Simulation summary

Formula & Space group & Case & Method & Result & lab value \\
\hline
sodium barium antimonide (NaBaSb) & P6_3/mmc, no. 194 & - & PET-MAD, harmonic (on a structure that the potential relaxed and DFT didn't) & lowest Γ-point optical phonon frequency from a machine-learned potential (negative if imaginary) -1 cm^-1; highest zone-centre mode wavenumber from an ML force field neglecting LO/TO splitting 209 cm^-1; minimum phonon frequency over cell-doubling q-points with a machine-learned interatomic potential (negative values denote imaginary frequencies) -49 cm^-1; imaginary soft-mode frequency from an ML potential (most negative value, 0 if none) -49 cm^-1; phonon ω_max (MLIP) 214 cm^-1 & - \\
Ti-Ni-Be compound Ti4NiBe & P4/mmm, no. 123 & element: Be & PET-OMat, harmonic (on a structure that the potential relaxed and DFT didn't) & lowest Γ-point optical phonon frequency from a machine-learned potential (negative if imaginary) 118 cm^-1; highest zone-centre mode wavenumber from an ML force field neglecting LO/TO splitting 443 cm^-1; minimum phonon frequency over cell-doubling q-points with a machine-learned interatomic potential (negative values denote imaginary frequencies) 60 cm^-1; imaginary soft-mode frequency from an ML potential (most negative value, 0 if none) 0 cm^-1; phonon ω_max (MLIP) 462 cm^-1; ⟨ωph⟩ (ML potential) 222 cm^-1 & - \\
CsKLi2Cl4 & I-4 & - & a learned potential, harmonic, on a structure that the potential relaxed and DFT didn't & lowest Γ-point optical phonon frequency from a machine-learned potential (negative if imaginary) 46 cm^-1; highest zone-centre mode wavenumber from an ML force field neglecting LO/TO splitting 373 cm^-1; minimum phonon frequency over cell-doubling q-points with a machine-learned interatomic potential (negative values denote imaginary frequencies) -34 cm^-1; imaginary soft-mode frequency from an ML potential (most negative value, 0 if none) -34 cm^-1; phonon ω_max (MLIP) 412 cm^-1 & - \\
LiAlS2 & Pna21 & - & a learned potential, harmonic, on a structure that the potential relaxed and DFT didn't & lowest Γ-point optical phonon frequency from a machine-learned potential (negative if imaginary) 97 cm^-1; highest zone-centre mode wavenumber from an ML force field neglecting LO/TO splitting 484 cm^-1; minimum phonon frequency over cell-doubling q-points with a machine-learned interatomic potential (negative values denote imaginary frequencies) 74 cm^-1; imaginary soft-mode frequency from an ML potential (most negative value, 0 if none) 0 cm^-1; phonon ω_max (MLIP) 548 cm^-1; ⟨ωph⟩ (ML potential) 298 cm^-1 & - \\
Sc2MnLuNaF12 & P1, no. 1 & - & PET-OMat, harmonic (on a structure that the potential relaxed and DFT didn't) & lowest Γ-point optical phonon frequency from a machine-learned potential (negative if imaginary) 73 cm^-1; highest zone-centre mode wavenumber from an ML force field neglecting LO/TO splitting 466 cm^-1; minimum phonon frequency over cell-doubling q-points with a machine-learned interatomic potential (negative values denote imaginary frequencies) 28 cm^-1; imaginary soft-mode frequency from an ML potential (most negative value, 0 if none) 0 cm^-1; phonon ω_max (MLIP) 531 cm^-1; ⟨ωph⟩ (ML potential) 264 cm^-1 & - \\
rubidium beryllium fluoride (RbBe2F5) & P31m, no. 157 & - & PET-MAD, harmonic (on a structure that the potential relaxed and DFT didn't) & lowest Γ-point optical phonon frequency from a machine-learned potential (negative if imaginary) 87 cm^-1; highest zone-centre mode wavenumber from an ML force field neglecting LO/TO splitting 1009 cm^-1; minimum phonon frequency over cell-doubling q-points with a machine-learned interatomic potential (negative values denote imaginary frequencies) 51 cm^-1; imaginary soft-mode frequency from an ML potential (most negative value, 0 if none) 0 cm^-1; phonon ω_max (MLIP) 1095 cm^-1; ⟨ωph⟩ (ML potential) 386 cm^-1 & - \\
CNSeI & Pnma & - & a learned potential, harmonic, on a structure that the potential relaxed and DFT didn't & lowest Γ-point optical phonon frequency from a machine-learned potential (negative if imaginary) 19 cm^-1; highest zone-centre mode wavenumber from an ML force field neglecting LO/TO splitting 2200 cm^-1; minimum phonon frequency over cell-doubling q-points with a machine-learned interatomic potential (negative values denote imaginary frequencies) 13 cm^-1; imaginary soft-mode frequency from an ML potential (most negative value, 0 if none) 0 cm^-1; phonon ω_max (MLIP) 2200 cm^-1; ⟨ωph⟩ (ML potential) 351 cm^-1 & - \\
Tl2AuSbSe4 & I-42m & - & a learned potential, harmonic, on a structure that the potential relaxed and DFT didn't & lowest Γ-point optical phonon frequency from a machine-learned potential (negative if imaginary) -13 cm^-1; highest zone-centre mode wavenumber from an ML force field neglecting LO/TO splitting 251 cm^-1; minimum phonon frequency over cell-doubling q-points with a machine-learned interatomic potential (negative values denote imaginary frequencies) -17 cm^-1; imaginary soft-mode frequency from an ML potential (most negative value, 0 if none) -17 cm^-1; phonon ω_max (MLIP) 260 cm^-1 & - \\
potassium gallium oxide (KGa3O5) & R32, no. 155 & - & PET-MAD, harmonic (on a structure that the potential relaxed and DFT didn't) & lowest Γ-point optical phonon frequency from a machine-learned potential (negative if imaginary) 107 cm^-1; highest zone-centre mode wavenumber from an ML force field neglecting LO/TO splitting 777 cm^-1; minimum phonon frequency over cell-doubling q-points with a machine-learned interatomic potential (negative values denote imaginary frequencies) 55 cm^-1; imaginary soft-mode frequency from an ML potential (most negative value, 0 if none) 0 cm^-1; phonon ω_max (MLIP) 798 cm^-1; ⟨ωph⟩ (ML potential) 351 cm^-1 & - \\
cesium barium osmium oxide (Cs2BaOsO6) & Fm-3m, no. 225 & - & PET-MAD, harmonic (on a structure that the potential relaxed and DFT didn't) & lowest Γ-point optical phonon frequency from a machine-learned potential (negative if imaginary) 79 cm^-1; highest zone-centre mode wavenumber from an ML force field neglecting LO/TO splitting 809 cm^-1; minimum phonon frequency over cell-doubling q-points with a machine-learned interatomic potential (negative values denote imaginary frequencies) 57 cm^-1; imaginary soft-mode frequency from an ML potential (most negative value, 0 if none) 0 cm^-1; phonon ω_max (MLIP) 809 cm^-1; ⟨ωph⟩ (ML potential) 270 cm^-1 & - \\
thallium lanthanum bromide (TlLaBr6) & R3, no. 146 & - & PET-MAD, harmonic (on a structure that the potential relaxed and DFT didn't) & lowest Γ-point optical phonon frequency from a machine-learned potential (negative if imaginary) 32 cm^-1; highest zone-centre mode wavenumber from an ML force field neglecting LO/TO splitting 169 cm^-1; minimum phonon frequency over cell-doubling q-points with a machine-learned interatomic potential (negative values denote imaginary frequencies) 15 cm^-1; imaginary soft-mode frequency from an ML potential (most negative value, 0 if none) 0 cm^-1; phonon ω_max (MLIP) 184 cm^-1; ⟨ωph⟩ (ML potential) 91 cm^-1 & - \\
bismuth nickel sulfide (Bi4Ni5S4) & Fmm2, no. 42 & - & PET-OMat, harmonic (on a structure that the potential relaxed and DFT didn't) & lowest Γ-point optical phonon frequency from a machine-learned potential (negative if imaginary) 37 cm^-1; highest zone-centre mode wavenumber from an ML force field neglecting LO/TO splitting 385 cm^-1; minimum phonon frequency over cell-doubling q-points with a machine-learned interatomic potential (negative values denote imaginary frequencies) 27 cm^-1; imaginary soft-mode frequency from an ML potential (most negative value, 0 if none) 0 cm^-1; phonon ω_max (MLIP) 386 cm^-1; ⟨ωph⟩ (ML potential) 154 cm^-1 & - \\
NaHP2O6 & Cc, no. 9 & - & PET-MAD, harmonic (on a structure that the potential relaxed and DFT didn't) & lowest Γ-point optical phonon frequency from a machine-learned potential (negative if imaginary) -396 cm^-1; highest zone-centre mode wavenumber from an ML force field neglecting LO/TO splitting 1616 cm^-1; minimum phonon frequency over cell-doubling q-points with a machine-learned interatomic potential (negative values denote imaginary frequencies) -441 cm^-1; imaginary soft-mode frequency from an ML potential (most negative value, 0 if none) -441 cm^-1; phonon ω_max (MLIP) 1659 cm^-1 & - \\
MoO3 & P4/nmm & - & a learned potential, harmonic, on a structure that the potential relaxed and DFT didn't & lowest Γ-point optical phonon frequency from a machine-learned potential (negative if imaginary) -456 cm^-1; highest zone-centre mode wavenumber from an ML force field neglecting LO/TO splitting 1017 cm^-1; minimum phonon frequency over cell-doubling q-points with a machine-learned interatomic potential (negative values denote imaginary frequencies) -483 cm^-1; imaginary soft-mode frequency from an ML potential (most negative value, 0 if none) -483 cm^-1; phonon ω_max (MLIP) 1045 cm^-1 & MoO3 (orthorhombic alpha, Pnma): highest zone-centre phonon = 994 cm⁻¹ (powder, micro-Raman) \\
Ir6PtB3 & R3m & - & PET-OMat, harmonic, on a structure that the potential relaxed and DFT didn't & lowest Γ-point optical phonon frequency from a machine-learned potential (negative if imaginary) -10 cm^-1; highest zone-centre mode wavenumber from an ML force field neglecting LO/TO splitting 674 cm^-1; minimum phonon frequency over cell-doubling q-points with a machine-learned interatomic potential (negative values denote imaginary frequencies) -14 cm^-1; imaginary soft-mode frequency from an ML potential (most negative value, 0 if none) -14 cm^-1; phonon ω_max (MLIP) 674 cm^-1 & - \\
SrCoTe2O6 & P21 & - & PET-OMat, harmonic, on a structure that the potential relaxed and DFT didn't & lowest Γ-point optical phonon frequency from a machine-learned potential (negative if imaginary) 67 cm^-1; highest zone-centre mode wavenumber from an ML force field neglecting LO/TO splitting 703 cm^-1; minimum phonon frequency over cell-doubling q-points with a machine-learned interatomic potential (negative values denote imaginary frequencies) 24 cm^-1; imaginary soft-mode frequency from an ML potential (most negative value, 0 if none) 0 cm^-1; phonon ω_max (MLIP) 714 cm^-1; ⟨ωph⟩ (ML potential) 288 cm^-1 & - \\
thallium tin sulfide (TlSnS2) & R-3m, no. 166 & - & PET-MAD, harmonic (on a structure that the potential relaxed and DFT didn't) & lowest Γ-point optical phonon frequency from a machine-learned potential (negative if imaginary) 47 cm^-1; highest zone-centre mode wavenumber from an ML force field neglecting LO/TO splitting 204 cm^-1; minimum phonon frequency over cell-doubling q-points with a machine-learned interatomic potential (negative values denote imaginary frequencies) -182 cm^-1; imaginary soft-mode frequency from an ML potential (most negative value, 0 if none) -208 cm^-1; phonon ω_max (MLIP) 255 cm^-1 & - \\
lutetium yttrium chromium oxide (Lu5YCr2O12) & P1, no. 1 & element: Cr & PET-OMat, harmonic (on a structure that the potential relaxed and DFT didn't) & lowest Γ-point optical phonon frequency from a machine-learned potential (negative if imaginary) 94 cm^-1; highest zone-centre mode wavenumber from an ML force field neglecting LO/TO splitting 629 cm^-1; minimum phonon frequency over cell-doubling q-points with a machine-learned interatomic potential (negative values denote imaginary frequencies) 63 cm^-1; imaginary soft-mode frequency from an ML potential (most negative value, 0 if none) 0 cm^-1; phonon ω_max (MLIP) 648 cm^-1; ⟨ωph⟩ (ML potential) 329 cm^-1 & - \\
Fe2O2F & C2/c & - & PET-OMat, harmonic (on a structure that the potential relaxed and DFT didn't) & lowest Γ-point optical phonon frequency from a machine-learned potential (negative if imaginary) -2091 cm^-1; highest zone-centre mode wavenumber from an ML force field neglecting LO/TO splitting 563 cm^-1; minimum phonon frequency over cell-doubling q-points with a machine-learned interatomic potential (negative values denote imaginary frequencies) -1813 cm^-1; imaginary soft-mode frequency from an ML potential (most negative value, 0 if none) -2091 cm^-1; phonon ω_max (MLIP) 686 cm^-1 & - \\
wurtz-stannite CdLi2SiS4 & - & - & a learned potential, harmonic, on a structure that the potential relaxed and DFT didn't & lowest Γ-point optical phonon frequency from a machine-learned potential (negative if imaginary) 53 cm^-1; highest zone-centre mode wavenumber from an ML force field neglecting LO/TO splitting 557 cm^-1; minimum phonon frequency over cell-doubling q-points with a machine-learned interatomic potential (negative values denote imaginary frequencies) 36 cm^-1; imaginary soft-mode frequency from an ML potential (most negative value, 0 if none) 0 cm^-1; phonon ω_max (MLIP) 583 cm^-1; ⟨ωph⟩ (ML potential) 279 cm^-1 & - \\
zirconium vanadium fluoride (ZrVF6) & Fm-3m, no. 225 & - & PET-OMat, harmonic (on a structure that the potential relaxed and DFT didn't) & lowest Γ-point optical phonon frequency from a machine-learned potential (negative if imaginary) 36 cm^-1; highest zone-centre mode wavenumber from an ML force field neglecting LO/TO splitting 622 cm^-1; minimum phonon frequency over cell-doubling q-points with a machine-learned interatomic potential (negative values denote imaginary frequencies) 38 cm^-1; imaginary soft-mode frequency from an ML potential (most negative value, 0 if none) 0 cm^-1; phonon ω_max (MLIP) 627 cm^-1; ⟨ωph⟩ (ML potential) 265 cm^-1 & - \\
bismuth triselenide (Bi2Se3) & R-3c, no. 167 & - & PET-MAD, harmonic (on a structure that the potential relaxed and DFT didn't) & lowest Γ-point optical phonon frequency from a machine-learned potential (negative if imaginary) 33 cm^-1; highest zone-centre mode wavenumber from an ML force field neglecting LO/TO splitting 171 cm^-1; minimum phonon frequency over cell-doubling q-points with a machine-learned interatomic potential (negative values denote imaginary frequencies) 20 cm^-1; imaginary soft-mode frequency from an ML potential (most negative value, 0 if none) 0 cm^-1; phonon ω_max (MLIP) 187 cm^-1; ⟨ωph⟩ (ML potential) 95 cm^-1 & Bi2Se3 (R-3m): highest zone-centre phonon = 177.7 cm⁻¹ (4 K, Raman scattering) \\
BaTaNbO6 & P-6c2 & - & PET-MAD, harmonic (on a structure that the potential relaxed and DFT didn't) & lowest Γ-point optical phonon frequency from a machine-learned potential (negative if imaginary) -45 cm^-1; highest zone-centre mode wavenumber from an ML force field neglecting LO/TO splitting 747 cm^-1; minimum phonon frequency over cell-doubling q-points with a machine-learned interatomic potential (negative values denote imaginary frequencies) -42 cm^-1; imaginary soft-mode frequency from an ML potential (most negative value, 0 if none) -45 cm^-1; phonon ω_max (MLIP) 764 cm^-1 & - \\
Al(SeO3)Br·6H2O & R3, no. 146 & - & a learned potential, harmonic, on a structure that the potential relaxed and DFT didn't & lowest Γ-point optical phonon frequency from a machine-learned potential (negative if imaginary) 67 cm^-1; highest zone-centre mode wavenumber from an ML force field neglecting LO/TO splitting 3617 cm^-1; minimum phonon frequency over cell-doubling q-points with a machine-learned interatomic potential (negative values denote imaginary frequencies) 19 cm^-1; imaginary soft-mode frequency from an ML potential (most negative value, 0 if none) 0 cm^-1; phonon ω_max (MLIP) 3687 cm^-1; ⟨ωph⟩ (ML potential) 1022 cm^-1 & - \\